Simulation summary

* monoclinic Na4CuO3 (space group Cc): r²SCANh average volume per atom 14.3 Å^3/atom
* EuGe2-type CaSi2 (space group P-3m1): r2SCAN meta-GGA average volume per atom 21.4 Å^3/atom; vs observed: volume = 22.25 Å³/atom (diffraction)
* orthorhombic Mg5In3 (space group Fmmm): optB86b-vdW average volume per atom 22.7 Å^3/atom
* rhombohedral In6MoO12 (space group R-3): HSE06 hybrid DFT average volume per atom 12.2 Å^3/atom
* orthorhombic TaIBr4 (space group Pmmn): HSEsol average volume per atom 42.2 Å^3/atom
* alpha-Co2SiO4: r2SCAN meta-GGA average volume per atom 10.4 Å^3/atom; vs observed: volume = 10.56 Å³/atom (300 K, diffraction)
* tetragonal MgBe2N2 (space group I4/mcm): r²SCAN+rVV10 average volume per atom 8.9 Å^3/atom; vs observed: MgBe2N2 (P-3m1): volume = 7.70 Å³/atom (diffraction)
* tetragonal La2SnTe (space group I41/amd): HSE06 hybrid DFT average volume per atom 34.8 Å^3/atom